DFT results

| compound | space group | case | method | remark | result | lab value |
|---|---|---|---|---|---|---|
| ScInN2 | P3m1 | -2% biaxial strain in the (0001) plane | PBEsol | - | computed smallest direct gap 1.463 eV | - |
| K₄BeP₂ | R3̄m | - | PBEsol | - | computed smallest direct gap 1.223 eV | - |
| SnSiC₂ | P6₃mc | -1.6% biaxial strain in the (0001) plane | WC | - | computed smallest direct gap 1.992 eV | - |
| Sn₇ZnO₈ | Pmm2 | -1.5% biaxial strain in the (001) plane | HSE06@PBE | - | computed smallest direct gap 1.802 eV | - |
| InTe | - | free-standing 2D crystal, on the lattice of InSe | PBE0@PBE | - | computed smallest direct gap 2.946 eV | - |
| Ba₂ZrHfO₆ | P4/mmm | - | HSE06@PBE | - | computed smallest direct gap 5.389 eV | - |
| Sr₂AlTaO₆ | P4/mmm | - | HSE06@PBE | - | computed smallest direct gap 3.548 eV | - |
| MgHgSe₂ | R3m | - | HSE06@PBE | - | computed smallest direct gap 0.962 eV | - |
| MgSO₄ | Cmcm | -1.5% biaxial strain in the (001) plane, other dimensions held | HSE06@PBE | - | computed smallest direct gap 8.184 eV | - |
| NaMnBi | P4/nmm | - | HSE06 | - | computed smallest direct gap 1.106 eV; largest spin moment on one atom 4.340 μB | ordered moment = 4.5 μB (powder, for Mn, 16 K, neutron diffraction) |
| Se | P3₁21 | - | PBE+D3(BJ) | - | computed smallest direct gap 0.504 eV | smallest direct gap = 1.95 eV (at an unstated temperature) |
| LiF2H | R-3m | +2% biaxial strain in the (0001) plane | GW (G0W0@PBE) | - | computed smallest direct gap 12.28 eV | - |
| HfZrO₄ | P4̄m2 | -1.5% biaxial strain in the (100) plane | GW (G0W0@PBE) | - | computed smallest direct gap 5.914 eV | - |
| Ga3AlP2As2 | Amm2 | -2.4% uniaxial strain along [010] | HSE06@PBE | - | computed smallest direct gap 1.728 eV | - |
| Li2Pd4BiAsO8 | P4mm | - | HSE06@PBE | - | computed smallest direct gap 2.068 eV | - |
| luzonite Ga₃AlAs₄ | - | at 4 GPa | GW (G0W0@PBE) | - | computed smallest direct gap 1.707 eV | Ga0.75Al0.25As (alloy, F-43m): band gap = 1.81 eV (film, 300 K, direct, reflectivity) |
| Ba₂HfTiO₆ | Pmm2 | at 3 GPa | HSE03 | - | computed smallest direct gap 3.987 eV | - |
| h-BN | - | +1% biaxial strain in the (0001) plane | r2SCAN | - | computed smallest direct gap 4.068 eV | BN (hexagonal (layered), P63/mmc): smallest direct gap = 6.42 eV (film, 300 K, photocurrent excitation spectroscopy) |
| SnGeO₄ | Pmn2₁ | - | HSE06@PBE | - | computed smallest direct gap 2.368 eV | - |
| AsI₃ | R3̄ | +2% uniaxial strain along [1-100], other dimensions held | r²SCAN+D3(BJ) | - | computed smallest direct gap 2.396 eV | - |
| MgCd₂ZnTe₄ | Cm | -2% biaxial strain in the (001) plane | PBE | - | computed smallest direct gap 1.001 eV | - |
| GeHf₂N₄ | P2₁/m | at 5 GPa | HSE06@PBE | - | computed smallest direct gap 2.779 eV | - |
| MgZnSi₂O₆ | Cm | - | PBEsol | - | computed smallest direct gap 3.407 eV | - |
| BaGaGeH | P3m1 | - | WC | doubtful: the gap is so narrow that the bands may be crossed or inverted | computed smallest direct gap 0.117 eV | - |
| Si4SSe7 | C2 | - | HSE06@PBE | - | computed smallest direct gap 3.523 eV | - |
| Ga3AlSb2As2 | P-4m2 | - | revPBE | - | computed smallest direct gap 0.440 eV | - |
| Sn₂Zn₃SeTe₄ | Cm | - | PBEsol | - | computed smallest direct gap 0.460 eV | - |
| Na3LiAl4O8 | C2 | - | HSEsol | - | computed smallest direct gap 5.488 eV | - |
| Ca₂Nb₂O₇ | Fd3̄m | - | PBEsol | - | computed smallest direct gap 1.709 eV | - |
| HgAsNI₂ | Amm2 | - | PBE0@PBE | - | computed smallest direct gap 2.897 eV | - |
| rosiaite-type SrSb₂O₆ | - | +1.5% biaxial strain in the (0001) plane | PBE+D3(BJ) | - | computed smallest direct gap 2.851 eV | - |
| ScIn₂Al₃N₆ | P3m1 | - | r2SCAN | - | computed smallest direct gap 1.111 eV | - |